Crystal  Symmetry  System  Method  Result  lab value
In₂GaP₂As  P3m1  keeping the In₂GaP₂Sb lattice  r²SCAN  bulk modulus B 49 GPa  -
BiNbTe₄  Imma  -  PET-OMAD-S (machine-learned potential)  E_form -0.19 eV per atom  -
PbTaCSn  R3m  -  r2SCAN+rVV10  theoretical energy gap 0.00 eV  -
NiFe  P4mm  P4mm starting geometry  GGA-PBE  volume per atom 11.4 Å³/atom  NiFe (P4/mmm): volume 11.49 Å³/atom (diffraction)